[PBEsol] wurtzite CdS: G_H = 17.34 GPa, E_VRH = 47.53 GPa, second-order elastic constant C11 = 85.77 GPa, second-order elastic constant C12 = 52.34 GPa, second-order elastic constant C13 = 45.03 GPa, second-order elastic constant C33 = 94.74 GPa; vs lab value: shear modulus 15 GPa, Young's modulus 42 GPa (hexagonal, 293 K, polycrystal average from single-crystal data), C11 90.7 GPa, C12 52.1 GPa (hexagonal (6mm), single crystal), C13 46.3 GPa (wurtzite), C33 91.83 GPa (hexagonal, single crystal, 298 K)
[HSE06@PBE] Ge2SSe (space group Pmc21), sheet, 2 layers (remark: doubtful): EA = 3.2 eV
[PBE+D3] trigonal ordered In₀.₅Ga₀.₅Se₀.₇₅Te₀.₂₅ (space group P3m1), neutral antisite indium on the tellurium sublattice (In_{Te}), 32-atom cell (remark: doubtful): net spin magnetisation per cell = 0.969 Bohr magnetons
[PET-MAD-S 1.6 (machine-learned potential)] hexagonal In₃N₂As (space group P6₃mc), neutral nitrogen monovacancy (V_{N}) (site 2 of 2), 36-atom cell, from the pure elements: E_f = 1.3 eV
[r2SCAN] trigonal In₂AlP₂As (space group P3m1), neutral indium monovacancy (V_{In}) (next to 1 As and 3 P), 24-atom cell: mean radial displacement of the defect's first coordination shell (positive outward) = -0.231 angstrom, max. displacement of host atoms = 0.364 angstrom
[PBE+D3(BJ)] cubic GaP (110), 15.4 Å film: ionization potential (IP) = 5.3 eV; vs lab value: ionisation energy 6.01 eV ((110) face)
[TPSS] Na3Y3Se2S4 (space group P-1) (remark: doubtful: it includes the strain energy of another functional's geometry): formation energy from the elements = -1.9 eV/atom
[PBEsol] AlIn3 (space group Pm-3m) (remark: doubtful): density of states within about 0.4 eV of the Fermi energy = 0.498 states/eV per atom
[PBEsol] NiSe (space group R3m), (11-20) surface, 4.9 Å film: surface energy per unit area = 0.7 J m⁻²
[PBE] orthorhombic Li₄CaB₂O₆ (space group Pnnm): calculated band-gap energy = 4.8 eV
[PBE] hexagonal HfTaN₂ (11-20) (space group P-6m2), 9.1 Å film: work function Φ = 4.1 eV
[AM05] monoclinic RuNiGeSi (space group P2₁): calculated band-gap energy = 0.0 eV
[PBE] monoclinic ordered ZnS₀.₆Se₀.₄ (space group Cm): volume per atom = 21 Å³/atom
[r2SCAN] hexagonal TaSTe (space group P-6m2), nitrogen replacing sulfur (N_{S}), 25% N: density of states within about 0.4 eV of the Fermi energy = 0.665 states/eV per atom
[PBE0@PBE] tetragonal ordered NaBr₀.₅Cl₀.₅ (110) (space group P4/mmm), 14.4 Å film: calculated band-gap energy = 6.6 eV
[PBEsol] orthorhombic Mn₃ZnCo₂Ga₂N₂ (space group Fmmm): net spin moment = 0.4 μ_B/atom
[optB88-vdW] Nb2AsP (space group Imm2), (010) surface, 3.4 Å film: ionization potential (IP) = 5.2 eV
[PBE] hexagonal HfMoN₂ (11-20) (space group P-6m2), 7.3 Å film: work function Φ = 4.1 eV
[PBEsol] monoclinic ordered Al₁.₅Ga₀.₅NP (space group Pm): mass density = 3.360 g cm⁻³, mean nearest-neighbour distance = 2.021 angstrom, cell parameter a = 5.585 angstrom, lattice constant b = 3.441 angstrom, lattice parameter c = 6.190 angstrom, angle between the a and c axes of the conventional cell = 90.38 °
[HSE06] cubic ZnTe (110), 8.7 Å film: calculated direct band gap = 2.623 eV; vs lab value: bulk ZnTe (F-43m): band gap 2.39 eV (2 K)
[rev-vdW-DF2] Se3S5 (space group Cm) (remark: doubtful: the cell and its end members may not have kept one structure): enthalpy of mixing ΔH_mix with respect to pure Pbam selenium and Pbam sulfur = 24.20 meV per atom
[PBEsol] hexagonal WO3 (space group P6/mmm), (11-20) surface, 12.3 Å film: work function Φ = 6.5 eV; vs lab value: WO3 (P21/c): work function 5.7 eV
[PBE] tetragonal Cd₃STe₂ (100) (space group I-4m2), 9.1 Å film: EA = 4.2 eV
[r2SCAN] monoclinic HfVO₄ (001) (space group P2₁), 14.9 Å film: maximum local spin moment = 0.904 Bohr magnetons